Simulation summary

As measured, FeCr2O4 (Fd-3m) has a formation enthalpy of -1460 kJ/mol (chromite, 298.15 K). optB88-vdW predicts that FeCr2O4 [Fd-3m] has a formation energy of -1.95 eV/atom. In the lab, ThC2 (C2/c) shows a formation enthalpy of -117.2 kJ/mol (monoclinic, 298 K). r2SCAN+rVV10 predicts that alpha-ThC2 [C2/c] has a formation energy of -0.40 eV/atom. LAK predicts that orthorhombic Cu2 S4 Sn1 Tl2 [Ibam, no. 72] has a formation energy of -0.47 eV/atom. PBE+D3 predicts that 9R-BaRuO3 has a formation energy of -1.87 eV/atom. In experiments on BiTeI (P3m1), the formation enthalpy is -82.58 kJ/mol (298 K, EMF data of Aliev and Babanly 2008). r2SCAN, corrected for spin-orbit coupling gives BiTeI [P3m1] a formation energy of -0.34 eV/atom. r²SCAN predicts that orthorhombic B2 Bi2 O7 Zn1 [Pba2, no. 32] has a formation energy of -1.94 eV/atom. HSE predicts that orthorhombic K4 Nb2 S11 [Pca21, no. 29] has a formation energy of -1.01 eV/atom. rVV10 gives rhombohedral As2 Li1 Sn2 [R-3m, no. 166] a formation energy of -0.26 eV/atom. Experimentally, RuGa (Pm-3m) has a formation enthalpy of -70.8 kJ/mol (give or take 0.024, by direct synthesis calorimetry). HSE gives B2 RuGa [Pm-3m] a formation energy of -0.41 eV/atom. When Al1 I3 (P21/c) is measured, the formation enthalpy is -302.9 kJ/mol (polycrystal, 298.15 K, solution calorimetry). optB88-vdW gives monoclinic Al1 I3 [P21/c, no. 14] a formation energy of -0.68 eV/atom. Experiment gives PdGa (P213) a formation enthalpy of -143 kJ/mol (give or take 0.024, by high-temperature direct synthesis calorimetry). r2SCAN+D3 predicts that PdGa [P213] has a formation energy of -0.68 eV/atom. Experiment gives TaMn2 (P63/mmc) a formation enthalpy of -43.51 kJ/mol, or -0.1503 eV/atom (C14 Laves, MgZn2-type, high-temperature direct synthesis calorimetry). r²SCAN predicts that C14 TaMn2 has a formation energy of -0.10 eV/atom. PET-OMATPES (a learned potential that was trained on r2SCAN), at its own relaxed structure and not DFT's predicts that CrB-type ScSi has a formation energy of -0.85 eV/atom. Experiment gives MnFe2O4 (Fd-3m) a formation enthalpy of -1230 kJ/mol (298 K, thermochemical tables). LAK gives spinel MnFe2O4 [Fd-3m, no. 227] a formation energy of -1.95 eV/atom. Experimentally, KSb (P21/c) has a formation enthalpy of -83 kJ/mol (298 K, thermochemical tables). r²SCAN gives KSb [P21/c] a formation energy of -0.58 eV/atom. LDA gives palmierite-type Ba3V2O8 a formation energy of -3.19 eV/atom. Experimentally, UB2 (P6/mmm) has a formation enthalpy of -164 kJ/mol (hexagonal). BEEF-vdW predicts that AlB2-type UB2 has a formation energy of -0.61 eV/atom. r2SCAN+D4 gives cubic Al1 Au2 Hf1 [Fm-3m, no. 225] a formation energy of -0.52 eV/atom. GGA-PBEsol predicts that YSAG (Y3Sc2Al3O12) has a formation energy of -3.48 eV/atom. Experiment gives Ca5(PO4)3F (P63/m) a formation enthalpy of -13744 kJ/mol for Ca10(PO4)6F2, or -3.3916 eV/atom (fluoroapatite, single crystal, 298 K). BLYP gives Ca5(PO4)3F [P63/m] a formation energy of -3.06 eV/atom. r2SCAN+D3 predicts that tetragonal Br6 Te1 Tl2 [P4/mnc, no. 128] (remark: D3 may have made this false) has a formation energy of -0.70 eV/atom. In experiments on Li2S (Fm-3m), the formation enthalpy is -441.4 kJ/mol, or -1.525 eV/atom (298 K). r²SCAN predicts that antifluorite Li2S [Fm-3m] has a formation energy of -1.51 eV/atom. Experiment gives CuSO4·5H2O (P-1) a formation enthalpy of -2279.7 kJ/mol for CuSO4(H2O)5. optB88-vdW gives blue vitriol (CuSO4·5H2O) a formation energy of -1.08 eV/atom. In experiments on Fe3Al2Si3O12 (Ia-3d), the formation enthalpy is -5263.6 kJ/mol (almandine, 298.15 K). LDA gives Fe3Al2Si3O12 [Ia-3d] a formation energy of -2.48 eV/atom. When CuSe (P63/mmc) is measured, the formation enthalpy is -39.6 kJ/mol, or -0.205 eV per atom (at 298 K, by calorimetry). HSE gives klockmannite CuSe [P63/mmc] a formation energy of -0.21 eV/atom. When ZnSiAs2 (I-42d) is measured, the formation enthalpy is -92.9 kJ/mol. BLYP predicts that chalcopyrite ZnSiAs2 [I-42d, no. 122] has a formation energy of -0.20 eV/atom. In the lab, TiF3 (R-3c) shows a formation enthalpy of -1436.2 kJ/mol, or -3.7213 eV/atom (298 K). r2SCAN+rVV10 gives rhombohedral TiF3 [R-3c] a formation energy of -3.67 eV/atom. r²SCAN predicts that A15 Ti3Ir [Pm-3n, no. 223] has a formation energy of -0.61 eV/atom. In the lab, AgGaSe2 (I-42d) shows a formation enthalpy of -239.4 kJ/mol (298 K, EMF). HSE predicts that chalcopyrite AgGaSe2 [I-42d] has a formation energy of -0.58 eV/atom. In the lab, Cl3 Y1 (C2/m) shows a formation enthalpy of -234.8 kcal/mol (298 K, solution calorimetry). r2SCANh predicts that monoclinic Cl3 Y1 [C2/m, no. 12] has a formation energy of -2.65 eV/atom. B3LYP gives Bi2MnTe4 [R-3m] (remark: it relaxed far from the starting structure) a formation energy of -0.34 eV/atom. Experiment gives SrSe (Fm-3m) a formation enthalpy of -385.8 kJ/mol (298 K). PBE0 gives B1 SrSe a formation energy of -2.29 eV/atom.